Simulation summary

PET-MAD-S 1.6 (machine-learned potential) gives SnO2 in #137 (at p = 2 GPa) a minimum optical phonon frequency ω_min at the Γ point (imaginary modes negative) of -73.21 cm-1.
DFT-PBE gives CsCl-type RbBr in Pm-3m (+0.75% uniaxial strain along [110]) a minimum optical phonon frequency ω_min at the Γ point (imaginary modes negative) of 58.60 cm-1.
MACE-MPA-0 (machine-learned potential) predicts that a two-dimensional (2D) nanosheet of InBiPBr (isotropic in-plane strain of +1%) has a minimum optical phonon frequency ω_min at the Γ point (imaginary modes negative) of 47.58 cm-1.
DFT-PBEsol predicts that ordered Sn0.5Ge0.25Si0.25O2 in #10 has a minimum optical phonon frequency ω_min at the Γ point (imaginary modes negative) of 124.5 cm-1 and a direction-averaged optical dielectric constant of 4.334.
DFT (r2SCAN) gives alpha-Ga2O3 in #167 a minimum optical phonon frequency ω_min at the Γ point (imaginary modes negative) of 157.8 cm-1, a direction-averaged optical dielectric constant of 4.005, a mean long-wavelength refractive index of 2.001 and a double refraction (n_e − n_o) of -0.029. In experiments on Ga2O3 (R-3c), the electronic permittivity is 3.69 (α, corundum). In experiments on Ga2O3 (R-3c), the refractive index is 2.01 (film, 269 nm, at 633 nm, spectroscopic ellipsometry).
PET-OMat-S (machine-learned potential) predicts that Sr2MgWO6 in I4/m (-1% biaxial strain in the (001) plane) has a minimum optical phonon frequency ω_min at the Γ point (imaginary modes negative) of 49.46 cm-1.
DFT (r2SCAN) predicts that ScInN2 in P4/mmm has a minimum optical phonon frequency ω_min at the Γ point (imaginary modes negative) of 159.8 cm-1.
MACE-MPA-0 (machine-learned potential) gives KLaHf2O6 in #123 a minimum optical phonon frequency ω_min at the Γ point (imaginary modes negative) of -68.72 cm-1.
PET-MAD-S 1.6 (machine-learned potential) predicts that Na2KInF6 in #225 has a minimum optical phonon frequency ω_min at the Γ point (imaginary modes negative) of -133.9 cm-1.
PET-MAD-S 1.6 (machine-learned potential) predicts that a two-dimensional (2D) nanosheet of ZrSiTe has a minimum optical phonon frequency ω_min at the Γ point (imaginary modes negative) of 64.11 cm-1.
SevenNet-0+D3(BJ) (machine-learned potential) gives a two-dimensional (2D) nanosheet of YCl3 a minimum optical phonon frequency ω_min at the Γ point (imaginary modes negative) of 49.02 cm-1.
DFT-PBE predicts that ZnSiN2 in #156 (biaxially strained by +3% in the (11-20) plane, cell otherwise fixed) has a minimum optical phonon frequency ω_min at the Γ point (imaginary modes negative) of 164.6 cm-1.